Q: What does PET-OMat-S (machine-learned potential) give for SrRuO₃ in I4/mcm (-0.75% [100] uniaxial strain)?
A: The V/N is 12.4 Å³ per atom.
In the lab, unstrained SrRuO3 (Pnma) shows a volume of 12.08 Å³/atom (diffraction).

Q: What does optB88-vdW give for CuIn₂Sn₂ in I4/mmm?
A: The V/N is 25.1 Å³ per atom.

Task: estimate the LDA result for YAlO₃ in R-3c (+2% (0001) biaxial strain).
Answer: V/N 10.0 Å³ per atom
In the lab, unstrained YAlO3 (P63/mmc) shows a volume of 12.34 Å³/atom (diffraction).

Q: What does PBE+U give for GdY₂Ni₃Ga in Cmcm?
A: The V/N is 19.2 Å³ per atom.

Task: estimate the PBE result for Si₇C in Amm2 (-3.6% (001) biaxial strain).
Answer: V/N 16.9 Å³ per atom

Task: estimate the GFN1-xTB (tight binding) result for Sn₄SiGe₅ in Imm2 (+3% [010] uniaxial strain).
Answer: V/N 27.3 Å³ per atom

Task: estimate the PET-OMAD-S+D3(BJ) (machine-learned potential) result for Zr₃HfO₈ in P4/mmm.
Answer: V/N 10.6 Å³ per atom

Task: estimate the PBE result for β-Zn₂V₂O₇.
Answer: V/N 13.1 Å³ per atom
In the lab, it shows a volume of 12.71 Å³/atom (diffraction).

Q: What does r2SCAN+D3(BJ) give for alpha-LiAlO₂?
A: The V/N is 7.8 Å³ per atom.
As measured, LiAlO2 (P41212) has a volume of 10.43 Å³/atom (345 K, diffraction).

Task: estimate the rigid-ion Morse (force field) result for MgZnO₂ in P3m1 (under 5 GPa pressure).
Answer: V/N 11.4 Å³ per atom

Task: estimate the r2SCAN result for Zr₂TaNb₂N₅ in Imm2 (+3% [100] uniaxial strain).
Answer: V/N 11.4 Å³ per atom

Task: estimate the r2SCAN result for YAu₃ in Pm-3m.
Answer: V/N 20.2 Å³ per atom